Calculated properties

crystal & space group & system & method & result & measured \\
\hline
orthorhombic vanadium dioxide & Pmn2$_1$ & - & r²SCAN+U & E$_{form}$ -2.46 eV per atom & VO2 (P21/c): formation enthalpy -713 kJ/mol (298 K) \\
Cu2FeSnS4 & I-42m & - & a test of r²SCAN's magnetic order (no splitting calculated) & average altermagnetic spin splitting (HSE06) 0.000 eV & - \\
rhombohedral Ni$_6$Mn$_3$Se$_4$S$_4$ & R3m & no spin & DFT-PBE & crystallographic density D$_x$ 6.09 g/cc; atomization energy per atom 4.07 eV per atom; N(E$_F$) 0.68 per eV per atom & - \\
monoclinic sodium trisilicate & C2/c & - & DFT-r2SCAN & V/N 10.1 Å³ per atom & - \\
Hf3Sn & Pm-3m & - & DFT-r2SCAN & E$_{form}$ -0.27 eV per atom & - \\
MnWO4 & I41md & - & PBE+U & V/N 12.1 Å³ per atom & MnWO4 (P2/c): volume 11.58 Å³/atom (diffraction) \\
trigonal LiAcTeF$_2$ & P$\bar{3}$m1 & - & DFT-HSE06 & E$_{form}$ -3.02 eV per atom & - \\
rhombohedral Tl$_2$HgZnF$_6$ & R$\bar{3}$ & gap: HSE06, wavelength: 589, thickness: 500 & an independent-particle absorption spectrum (r²SCAN, shifted to HSE06's gap) & V$_d$ 30.0 & - \\
monoclinic Eu$_5$SiO$_4$Cl$_6$ & C2/c & - & DFT-r2SCAN & largest local moment 6.76 Bohr magnetons; μ$_{0M}$ 1.22 T; min(E$_{non}$-FM) − E$_{FM}$ 2 meV per magnetic atom & - \\
cubic ZrVF$_6$ & Fm$\bar{3}$m & - & DFT-r2SCAN & largest local moment 2.22 Bohr magnetons; μ$_{0M}$ 0.00 T; min(E$_{non}$-FM) − E$_{FM}$ -6 meV per magnetic atom & - \\
rhombohedral indium molybdate & R3 & - & DFT-PBE & net magnetization 0.00 μB/atom & - \\
Mn5Cl12 & P-1 & - & r²SCAN+U & V/N 23.1 Å³ per atom & - \\
orthorhombic URuSi & Pnma & - & DFT-r2SCAN & crystallographic density D$_x$ 11.83 g/cc; E$_{hull}$ (compound itself excluded from the hull) 28 meV/atom; N(E$_F$) 0.39 per eV per atom & - \\
cubic ZnMnFe$_4$O$_8$ & F$\bar{4}$3m & - & r²SCAN+U & theoretical E$_{gap}$ 1.33 eV & - \\
monoclinic Ca$_3$Y$_4$Te$_5$Br$_8$ & C2/m & - & r²SCAN+rVV10 & E$_{form}$ -1.98 eV per atom & - \\
monoclinic KCuFe$_2$O$_4$ & P2$_1$ & - & DFT-r2SCAN & V/N 15.5 Å³ per atom & - \\